According to PET-OMat-S (machine-learned potential), TiTaCo2Si2 (space group Amm2) (-2.4% biaxial strain in the (010) plane) has a softest optical mode frequency at q = 0 (negative if unstable) of 102.3 1/cm.
At the r2SCAN meta-GGA level, Ba3In2O6 (space group I4/mmm, No. 139) (+1% uniaxial strain along [110]) shows a softest optical mode frequency at q = 0 (negative if unstable) of 57.44 1/cm, a direction-averaged optical dielectric constant of 4.262 and a long-wavelength refractive index n∞ averaged over polarisation directions of 2.064.
At the SCAN+rVV10 level, delafossite silver aluminium oxide (space group R-3m, No. 166) shows an atomic volume of 10.9 Å^3/atom. Measurements on AgAlO2 (P63/mmc) find a volume of 11.09 Å³/atom (diffraction).
At the GGA-PBEsol level, ZnAl3 (space group P-6m2, No. 187) shows an E_form of 0.05 eV/atom.
At the optB88-vdW level, V4In3 (space group P6/mmm, No. 191) (on the lattice of Ti4In3) shows a density of electronic states g(E) within roughly 0.2 eV on either side of the Fermi level of 1.175 states/eV per atom and a spin polarization ratio near the Fermi energy of 36.44 %.
At the optB88-vdW level, InAl2N3 (space group P-3m1, No. 164) (-0.8% uniaxial strain along [11-20]) shows a ΔE vs. the undeformed cell of 0.767 meV atom⁻¹ and a uniaxial normal stress (compression negative) of -2.992 GPa.
According to r2SCAN+rVV10, W2O2I5Br3 (space group P1, No. 1) has an average I nearest-neighbor distance of 2.689 Å.
According to r2SCAN+D3(BJ), BeCu2GeTeSe3 (space group P1, No. 1) has an electron band mass of 0.25 m₀.